Relaxed structures from a DFT study of Be on Al's site in Al2O3 (R-3c)

They can include metastable forms and reference structures, such as a clean host or a free molecule. Learned potentials proposed many of the starting structures, and made any amorphous part.

A periodic cell (Al31BeO48, charge +1, net moment 2 μB), relaxed in DD-RSH-CAM:
80
Lattice="-4.7595 -8.2436 0 -9.5189 0 0 -4.7595 -2.7479 -8.6638" pbc="T T T"
Al -14.266 -8.251 -8.414
Al -9.514 -8.233 -8.424
Al -11.887 -4.121 -8.409
Al -7.145 -4.12 -8.42
O -8.605 -9.662 -7.626
O -13.324 -9.625 -7.581
O -11.144 -8.374 -7.568
O -15.937 -8.348 -7.593
O -8.786 -6.753 -7.575
O -13.535 -6.739 -7.59
O -10.972 -5.498 -7.567
O -6.197 -5.476 -7.568
O -13.57 -4.153 -7.567
O -8.785 -4.234 -7.571
O -6.337 -2.655 -7.606
Be -4.755 -2.716 -7.555
O -11.174 -2.628 -7.566
Al -11.876 -6.895 -6.73
Al -7.137 -6.853 -6.733
Al -9.497 -2.74 -6.738
Al -16.644 -9.574 -6.329
Al -14.24 -5.522 -6.325
Al -9.521 -5.499 -6.252
Al -11.79 -9.658 -6.228
O -15.001 -9.732 -5.431
O -12.608 -8.138 -5.418
O -7.866 -8.142 -5.427
O -15.194 -6.863 -5.434
O -10.446 -6.871 -5.403
O -12.629 -5.6 -5.423
O -7.876 -5.619 -5.401
O -10.234 -4.019 -5.394
O -8.042 -2.766 -5.414
O -10.255 -9.744 -5.28
O -12.676 -2.711 -5.252
O -5.502 -4.131 -5.238
Al -14.269 -8.242 -4.602
Al -9.52 -8.245 -4.563
Al -11.839 -4.226 -4.507
Al -7.265 -4.142 -4.487
Al -11.9 -6.911 -4.083
Al -7.139 -6.884 -4.096
Al -9.54 -2.725 -4.096
Al -4.82 -2.681 -4.032
O -6.214 -8.247 -3.263
O -13.557 -6.981 -3.259
O -6.418 -5.375 -3.259
O -3.858 -4.115 -3.255
O -11.193 -2.861 -3.258
O -8.796 -1.256 -3.257
O -10.974 -8.236 -3.207
O -8.786 -6.983 -3.243
O -11.181 -5.402 -3.23
O -8.63 -4.114 -3.226
O -6.448 -2.872 -3.199
O -4.017 -1.255 -3.22
Al -9.522 -5.508 -2.39
Al -4.763 -5.495 -2.405
Al -7.152 -1.365 -2.39
Al -2.377 -1.361 -2.39
Al -14.284 -8.237 -1.972
Al -9.516 -8.244 -1.911
Al -11.914 -4.115 -1.897
Al -7.138 -4.106 -1.879
O -12.64 -8.356 -1.085
O -7.86 -8.358 -1.073
O -10.237 -6.754 -1.073
O -5.489 -6.763 -1.091
O -12.829 -5.493 -1.087
O -8.061 -5.488 -1.073
O -10.255 -4.237 -1.08
O -5.486 -4.238 -1.069
O -7.876 -2.623 -1.058
O -3.104 -2.632 -1.068
O -10.436 -1.371 -1.094
O -5.686 -1.371 -1.063
Al -11.895 -6.869 -0.278
Al -9.528 -2.752 -0.273
Al -7.141 -6.866 -0.235
Al -4.759 -2.743 -0.227
